First-principles data

| Formula | Symmetry | System | Functional | Remark | Result | measured |
|---|---|---|---|---|---|---|
| PtCu3Al6 | P3m1, trigonal | - | EAM (force field) | - | elastic stiffness coefficient c11 100.8 GPa; elastic stiffness coefficient c12 101.1 GPa; elastic stiffness coefficient c13 62.32 GPa; elastic stiffness coefficient c33 124.1 GPa; elastic stiffness coefficient c44 14.91 GPa | - |
| YIrIn | C2/m, monoclinic | - | r2SCAN | - | E_f -0.70 eV atom⁻¹ | - |
| Ag5Au3 | P4/mmm, tetragonal | - | r2SCAN | - | mass density 13.49 g cm⁻³; mean nearest-neighbour (NN) spacing 2.888 Å; a 2.888 Å; lattice parameter c 16.67 Å; average first-shell bond length around the Au site 2.983 Å | - |
| SnTiSe2Te2 | P3m1, trigonal | at 1.5 gigapascals | rev-vdW-DF2 | - | N(E) within ~0.2 eV of EF 0.467 states/eV per atom | - |
| Zr5In2Sn | I4/mmm, tetragonal | - | OFR2 | - | N(E) within ~0.2 eV of EF 0.871 states/eV per atom | - |
| Ni3S | C2/m, monoclinic | - | TPSS | - | N(E) within ~0.2 eV of EF 0.961 states/eV per atom | - |
| WCo2 | C2/m, monoclinic | - | HSE06 | - | average volume per atom 11.7 Å3/atom | - |
| Al2Ga2S5Se | C2, monoclinic | - | HSE06 | - | average volume per atom 18.1 Å3/atom | - |
| PtFeGe2O6 | Cmmm, orthorhombic | - | PBE+U | - | a 7.244 Å; b-axis lattice constant 10.01 Å; lattice parameter c 2.987 Å | - |
| Ta4IrCu3 | Pmmm, orthorhombic | uniaxial strain ε = +2.25% along [010] | SG4 | - | average volume per atom 14.9 Å3/atom | - |
| Cr2Fe | Fmmm, orthorhombic | - | MEAM (force field) | without LO-TO splitting | highest optical phonon frequency at Γ 253 1/cm | - |
| NOCl (nitrosyl chloride) | Pnma, orthorhombic | at 1 gigapascals | TASK | - | calculated direct gap Eg,dir 2.418 eV | - |
| SrCaHf2O6 | Pmn21, orthorhombic | - | SevenNet-0 (machine-learned potential) | without LO-TO splitting | highest optical phonon frequency at Γ 767 1/cm | - |
| Na2YAsO4 | P2/m, monoclinic | - | r2SCAN | - | average volume per atom 12.9 Å3/atom | - |
| KHg2PSe4 | I222, orthorhombic | - | SevenNet-l3i5 (machine-learned potential) | doubtful: it relaxed to a cell whose proportions differ from the given one's by over 8%; without LO-TO splitting | highest optical phonon frequency at Γ 401 1/cm | - |
| CaMgPH | R-3m, rhombohedral | (0001)-plane biaxial strain: -1% | HLE17 | - | calculated bandgap energy 1.98 eV | - |
| C24H22N2O4 | P-1, triclinic | at 1.5 gigapascals | HSE06+D3(BJ) | - | calculated direct gap Eg,dir 2.481 eV | - |
| C3H6N8 | P-1, triclinic | (001)-plane biaxial strain: -1% | r2SCAN+D3(BJ) | - | average volume per atom 8.2 Å3/atom | unstrained C3H6N8 (P-1): volume 8.57 Å³/atom (150 K, diffraction) |
| HP1-SiS2 | P21/c | +2.4% shear strain between [010] and [100] | HSE06+D3 | - | mean nearest-neighbour (NN) spacing 2.123 Å; shortest Si–X distance (X in the first shell) 2.120 Å; maximum first-shell bond length around silicon 2.132 Å | - |
| Pt6Mn5Cu | C2/m, monoclinic | - | HSE06 | not the ground state | calculated bandgap energy 0.00 eV | - |
| Fe5Sn7 | I4mm, tetragonal | - | r2SCAN | - | N(E) within ~0.4 eV of EF 0.519 states/eV per atom; spin polarisation in the vicinity of the Fermi level -18.83 %; maximum spin magnetic moment on a single atom 2.664 Bohr magnetons | - |
| LaAlGe (lanthanum aluminum germanide) | P-6m2, hexagonal | - | LDA+SOC | - | N(E) within ~0.2 eV of EF 0.201 states/eV per atom; average band velocity magnitude at EF 3.372 10⁵ m/s | - |
| AgCu2Al | Pm | - | rSCAN | - | N(E) within ~0.2 eV of EF 0.271 states/eV per atom | - |
| Cu2HgSiS2TeSe | P1 | -1.5% biaxial strain in the (001) plane | HSE06 | doubtful | hole effective mass (harmonic mean over directions) 0.633 m_0 | - |
| C20H10N4S2 | P-1, triclinic | - | PBEsol+D3 | - | calculated bandgap energy 0.62 eV | - |
| Cu2ZnSiS3Te | Amm2, orthorhombic | 42% unlike-species pairs, Cm ordering | PBEsol | - | average volume per atom 19.5 Å3/atom | - |
| FeInO4 | I41md, tetragonal | - | r2SCAN | - | maximum spin magnetic moment on a single atom 2.357 Bohr magnetons | - |
| InCr4NiSe8 | F-43m, cubic | uniaxial strain ε = +1.5% along [001] | BEEF-vdW | doubtful | net magnetization 0.78 μB/atom | - |
| W2CoAl3 | R-3m | +1.5% biaxial strain in the (0001) plane | r2SCAN | - | N(E) within ~0.2 eV of EF 0.285 states/eV per atom; E(ε) − E(0) 7.856 meV per atom; half-trace of the in-plane stress tensor (compression negative) 6.252 GPa | - |
| Hg2Sn2AsSb3 | Cm, monoclinic | - | PBEsol+D3(BJ) | - | N(E) within ~0.4 eV of EF 0.173 states/eV per atom | - |
| C12H12N2Te2 | P-1, triclinic | - | r2SCAN+D3(BJ) | - | maximum first-shell bond length around carbon 1.492 Å | - |
| VW4Ge3 | I4/mcm, tetragonal | (001)-plane biaxial strain: +0.75% | PBEsol | doubtful: the average over energy may be far from the value at the Fermi level itself, and can even change the other way | N(E) within ~0.4 eV of EF 0.540 states/eV per atom | - |